C, sheet, -1% uniaxial strain in its plane, at right angles to a shortest lattice vector by GGA-PBE => E_strained − E_unstrained 2.911 meV atom⁻¹, uniaxial membrane stress (negative in compression) -3.490 N/m
Mg4Zn4S5Se3 [No. 160] by mBJ => orientationally averaged effective hole mass (harmonic average) 0.606 mₑ
MgGeSi2N4 [No. 82] by revTPSS => calculated energy band gap 0.00 eV
cristobalite-type BAsO4 [I-4], +0.75% biaxial strain in the (110) plane by GGA-PBE => calculated direct band gap 5.064 eV
ScPb2AsO6 [No. 44] by GGA-PBE (remark: doubtful) => orientationally averaged effective hole mass (harmonic average) 0.569 mₑ
ScGaAl2N4 [No. 156] by B3LYP => calculated energy band gap 4.49 eV
cuprite Cu2O by RPBE+D3 => V/N 13.6 A^3/atom; vs measured: volume 12.96 Å³/atom (diffraction)
Ga2BiI [No. 156] by DFT-LDA => electronic DOS in a window of about ±0.4 eV centered on the Fermi energy 0.336 states/eV per atom
Pb4SeTe3 [R-3m], +2.4% biaxial strain in the (0001) plane by DFT-LDA => E_strained − E_unstrained 7.342 meV atom⁻¹, average in-plane stress (σxx + σyy)/2 (tensile > 0) 1.549 GPa
TaWCrC [P-3m1], P-3m1 order with 17% unlike pairs by DFT-LDA => V/N 12.6 A^3/atom
NbMoSe2Te2 [No. 187] by optB88-vdW => V/N 24.9 A^3/atom
Bi [No. 129] by r2SCAN meta-GGA (remark: doubtful) => V/N 34.4 A^3/atom; vs measured: Bi (R-3m): volume 34.99 Å³/atom (4 K, diffraction)
SiO2 [P6222] by PBEsol+D3(BJ) => formation energy -2.72 eV per atom; vs measured: SiO2 (alpha, P3121): formation enthalpy -910.94 kJ/mol, or -3.1471 eV/atom (298 K)
TaWC [No. 12] by GGA-PBE => V/N 13.3 A^3/atom
TaSiC2 [No. 156] by AM05 (remark: doubtful: it includes the strain energy of another functional's geometry) => formation energy -0.01 eV per atom
Hf2Zr3VN6 [No. 5], -3% uniaxial strain along [010] by GGA-PBEsol => electronic DOS in a window of about ±0.4 eV centered on the Fermi energy 0.382 states/eV per atom, E_strained − E_unstrained 11.18 meV atom⁻¹, uniaxial stress σ (positive in tension) -10.92 GPa